magnesium aluminium oxide spinel (space group Fd-3m, No. 227) / vdW-DF-cx / aggregate shear modulus 97.6 GPa / isotropic Young's modulus 250 GPa / orientation-averaged Poisson's ratio 0.278 / c<sub>11</sub> 262 GPa / c<sub>12</sub> 150 GPa / c<sub>13</sub> 150 GPa; vs experimental value: shear modulus = 108.5 GPa (spinel, 298 K, isotropic average), Young's modulus = 240 GPa (spinel, ceramic, sintered, about 5% porosity), Poisson's ratio = 0.26 (spinel, polycrystal), C11 = 282.9 GPa (cubic, single crystal, 298 K), C12 = 154 GPa (spinel, single crystal, 298 K, adiabatic)
AlB2-type hafnium diboride / optB86b-vdW / aggregate shear modulus 243 GPa / isotropic Young's modulus 555 GPa / orientation-averaged Poisson's ratio 0.141 / c<sub>11</sub> 600 GPa / c<sub>12</sub> 70.1 GPa / c<sub>13</sub> 132 GPa; vs experimental value: shear modulus = 223 GPa (ceramic), Young's modulus = 500 GPa (298 K), Poisson's ratio = 0.12 (polycrystal)
perovskite YTiO<sub>3</sub> / PBE+D3 / aggregate shear modulus 82.1 GPa / isotropic Young's modulus 216 GPa / orientation-averaged Poisson's ratio 0.313 / c<sub>11</sub> 324 GPa / c<sub>12</sub> 144 GPa / c<sub>13</sub> 161 GPa
spinel MnFe2O4 (space group Fd-3m) / r2SCANh / aggregate shear modulus 66.6 GPa / isotropic Young's modulus 178 GPa / orientation-averaged Poisson's ratio 0.334 / c<sub>11</sub> 237 GPa / c<sub>12</sub> 149 GPa / c<sub>13</sub> 149 GPa
Ta<sub>4</sub>AlC<sub>3</sub> (space group P6<sub>3</sub>/mmc, No. 194) / optB86b-vdW / aggregate shear modulus 152 GPa / isotropic Young's modulus 377 GPa / orientation-averaged Poisson's ratio 0.244 / c<sub>11</sub> 464 GPa / c<sub>12</sub> 137 GPa / c<sub>13</sub> 146 GPa; vs experimental value: shear modulus = 132 GPa, Young's modulus = 324 GPa (β, 413 MAX phase), Poisson's ratio = 0.23 (β)
rubidium tetrachlorocuprate(II) (Rb<sub>2</sub>CuCl<sub>4</sub>) (space group Cmce, No. 64) / vdW-DF-cx / aggregate shear modulus 8.14 GPa / isotropic Young's modulus 20.9 GPa / orientation-averaged Poisson's ratio 0.281 / c<sub>11</sub> 41.5 GPa / c<sub>12</sub> 11.2 GPa / c<sub>13</sub> 11.0 GPa
rock-salt hafnium(III) nitride (space group Fm-3m, No. 225) / rev-vdW-DF2 / aggregate shear modulus 159 GPa / isotropic Young's modulus 402 GPa / orientation-averaged Poisson's ratio 0.263 / c<sub>11</sub> 622 GPa / c<sub>12</sub> 114 GPa / c<sub>13</sub> 114 GPa; vs experimental value: shear modulus = 202 GPa (cubic), Young's modulus = 530 GPa (fcc), Poisson's ratio = 0.25 (cubic), C11 = 679 GPa (rock salt), C12 = 119 GPa (rock salt)
cubic scandium(III) fluoride / BEEF-vdW / aggregate shear modulus 39.8 GPa / isotropic Young's modulus 103 GPa / orientation-averaged Poisson's ratio 0.297 / c<sub>11</sub> 220 GPa / c<sub>12</sub> 17.4 GPa / c<sub>13</sub> 17.4 GPa
LiCrGe<sub>2</sub>O<sub>6</sub> pyroxene / optB88-vdW / aggregate shear modulus 57.5 GPa / isotropic Young's modulus 146 GPa / orientation-averaged Poisson's ratio 0.270 / c<sub>11</sub> 191 GPa / c<sub>12</sub> 83.1 GPa / c<sub>13</sub> 70.2 GPa
YbAgGe (space group P-62m) / BEEF-vdW / aggregate shear modulus 27.0 GPa / isotropic Young's modulus 70.4 GPa / orientation-averaged Poisson's ratio 0.302 / c<sub>11</sub> 86.8 GPa / c<sub>12</sub> 36.0 GPa / c<sub>13</sub> 52.4 GPa; vs experimental value: C11 = 61.8 GPa (ZrNiAl type, single crystal, 4.2 K, ultrasonic phase comparison)
calcium difluoride (CaF<sub>2</sub>) (space group Fm-3m, No. 225) / SCAN / aggregate shear modulus 44.8 GPa / isotropic Young's modulus 116 GPa / orientation-averaged Poisson's ratio 0.292 / c<sub>11</sub> 176 GPa / c<sub>12</sub> 51.4 GPa / c<sub>13</sub> 51.4 GPa; vs experimental value: shear modulus = 42 GPa (cubic, 293 K, polycrystal average from single-crystal data), Young's modulus = 108 GPa (polycrystal), Poisson's ratio = 0.29 (fluorite), C11 = 165 GPa (293 K), C12 = 47 GPa (single crystal, 298 K)
diaspore (AlO(OH)) (space group Pnma) / rVV10 / aggregate shear modulus 109 GPa / isotropic Young's modulus 262 GPa / orientation-averaged Poisson's ratio 0.203 / c<sub>11</sub> 307 GPa / c<sub>12</sub> 91.6 GPa / c<sub>13</sub> 73.8 GPa; vs experimental value: shear modulus = 117.2 GPa (by Brillouin spectroscopy, on a single crystal)